r2SCAN meta-GGA gives GaVO4 in P2/c an atomic volume of 9.6 Å³ per atom. Stillinger-Weber (force field) gives CdHgSeTe in P3m1 a minimum optical phonon frequency ω_min at the Γ point (imaginary modes negative) of 32.92 cm⁻¹. DFT-LDA predicts that AlCu6Mo in P4/mmm, tetragonal has a theoretical bandgap of 0.00 eV. r2SCAN meta-GGA gives ZrTi2AgN in P4/mmm a minimum optical phonon frequency ω_min at the Γ point (imaginary modes negative) of 119.8 cm⁻¹. r2SCAN meta-GGA predicts that BiYGd in I4/mmm, tetragonal has a magnetic moment of 2.86 μB per atom. PET-OMAD-S (machine-learned potential) gives Cu2SiO3 in Cmc2_1, orthorhombic (remark: doubtful) an atomic volume of 12.9 Å³ per atom. Experimentally, unstrained TaC (Fm-3m) has a volume of 11.04 Å³/atom (diffraction). N12 gives rocksalt tantalum carbide ((110) in-plane biaxial strain of +1.6%) an atomic volume of 10.9 Å³ per atom. DFT (PBEsol) predicts that ordered Ba0.5Sr0.5PdGa in P-3m1, trigonal has a bulk modulus of 55 GPa.